Computed values

formula; symmetry; system; experiment; functional; remark; result
CaZnAsF; P4/nmm; -; -; PBEsol; doubtful; "average lattice thermal conductivity at 300 K 3.373 W/mK; basal-plane (⊥ c) lattice thermal conductivity at T = 300 K 3.858 W/mK; mean κ_lat of the monoisotopic crystal at T = 300 K 3.395 W/mK"
Ba2SnO4; P2_1/m; under 4 GPa pressure; -; PBEsol; without LO-TO splitting; top zone-centre optical mode 673 cm⁻¹
Sr2IrNi; R3m; -; -; HSE06+D3(BJ); -; "N(E) within ~0.2 eV of EF 0.633 states/eV per atom; average Fermi velocity 4.187 10⁵ m/s"
AuCuIn2Se4; I-4; -; -; BEEF-vdW; -; formation energy from the elements -0.36 eV per atom
Ca4ZnCdAs4; Cm; -; -; rev-vdW-DF2; -; formation energy from the elements -0.96 eV per atom
CrWMo2Pt8; I4/mmm; -; -; MACE-MPA-0 (machine-learned potential); -; θD from elastic constants 300.1 K
AlGa3N3P; Cm; -; -; HSE06; -; formation energy from the elements -0.49 eV per atom
Y4Te3S4; C2/m; -; -; r2SCAN; -; "average high-frequency dielectric constant 7.439; static refractive index n(0) averaged over directions 2.728"
LiHgCl3; C2/m; -; -; r2SCAN+D3(BJ); -; average Cl-site bond length (first coordination sphere) 2.511 Å
Mg2Y; Fd-3m; -; -; PBEsol; doubtful; N(E) within ~0.2 eV of EF 1.115 states/eV per atom
TiV2Mo9; Immm; -; -; LDA; doubtful: it includes the strain energy of another functional's geometry; formation energy from the elements -0.10 eV per atom
Cu2NiSiS4; I-42m; -; -; r2SCAN; "not the ground state; doubtful: the result may have an error that comes from the set-up or the analysis"; lowest Γ-point phonon frequency excluding acoustic modes (imaginary reported as negative) -898.3 cm⁻¹
CsRbLi2Zn2O4; C222; -; -; r2SCAN; -; cell volume per atom 14.6 Å^3/atom
TaP2; Immm; -; -; r2SCAN; doubtful; electron-phonon resistivity at 300 K 45.5 μΩ-cm
YCd2SbO6; R3; -; -; HSE06; -; cell volume per atom 13.1 Å^3/atom
CaCo2SiGe; I4mm; -; -; PBEsol; -; bulk modulus B 116 GPa
SrRhO6I; P312; -; -; r2SCAN+D3(BJ)-ATM; -; calculated Eg^dir 2.355 eV
Ni2Sn; Fd-3m; -; -; HSE12s; -; cell volume per atom 13.6 Å^3/atom
CsK3H4O4; P1; -; -; r2SCAN; -; cell volume per atom 15.1 Å^3/atom
Al4Se3SCl4; P3m1; -; -; rVV10; -; "directional harmonic mean hole mass ⟨1/mh*⟩⁻¹ 1.185 m0; modulus of rigidity (Hill average) 13.65 GPa; aggregate Young's modulus Y (VRH) 34.97 GPa; elastic stiffness c11 76.00 GPa; elastic stiffness c12 23.37 GPa; elastic stiffness c13 7.66 GPa"
C11b Ti2Pd; -; uniaxial strain ε = -0.75% along [100]; unstrained Ti2Pd (I4/mmm): volume = 16.00 Å³/atom (diffraction); EAM (force field); -; cell volume per atom 17.2 Å^3/atom
BaSr2Mg6N6; P-31m; -; -; PBEsol; -; "directional harmonic mean hole mass ⟨1/mh*⟩⁻¹ 0.447 m0; modulus of rigidity (Hill average) 69.34 GPa; aggregate Young's modulus Y (VRH) 168.0 GPa; highest zone-center phonon frequency of the computed cell 504.0 cm⁻¹; E_mix (ref. SrMg2N2 and BaMg2N2, both P-3m1) 9.793 meV per atom; Poisson's ratio (Voigt–Reuss–Hill average) 0.211"
RhPt2Ga2; P-3m1; -; -; HSE06; -; "N(E) within ~0.2 eV of EF 0.159 states/eV per atom; modulus of rigidity (Hill average) 70.27 GPa; aggregate Young's modulus Y (VRH) 187.2 GPa; elastic stiffness c11 282.7 GPa; elastic stiffness c12 138.2 GPa; elastic stiffness c13 135.8 GPa"
YScIn2N4; Pmm2; -; -; PET-OMat-S+D3(BJ) (machine-learned potential); -; cell volume per atom 12.8 Å^3/atom
SiP; R3m; -; SiP (Cmc21): band gap = 1.71 eV; LDA; -; calculated electronic band gap 0.15 eV
La6WO12; R-3; -; -; PBEsol; -; cell volume per atom 15.6 Å^3/atom
Hg3SSe2; P3m1; -; -; WC; -; cell volume per atom 27.3 Å^3/atom
Zr2TiN; Immm; -; -; optB88-vdW; doubtful: it includes the strain energy of another functional's geometry; formation energy from the elements -1.03 eV per atom
W2IrCo; P4/mmm; -; -; LDA; -; lowest Γ-point phonon frequency excluding acoustic modes (imaginary reported as negative) 115.8 cm⁻¹
Ta2NbWRu2; Cmmm; uniaxial strain ε = +1.5% along [001]; -; r2SCAN-L; -; N(E) within ~0.2 eV of EF 0.675 states/eV per atom
Cs2Y2S3Te; P3m1; under biaxial strain of -4.5% in the (0001) plane; -; SCAN; -; cell volume per atom 29.2 Å^3/atom
Ti3NiPd2Ge3; Amm2; -; -; MACE-MPA-0 (machine-learned potential); -; cell volume per atom 15.2 Å^3/atom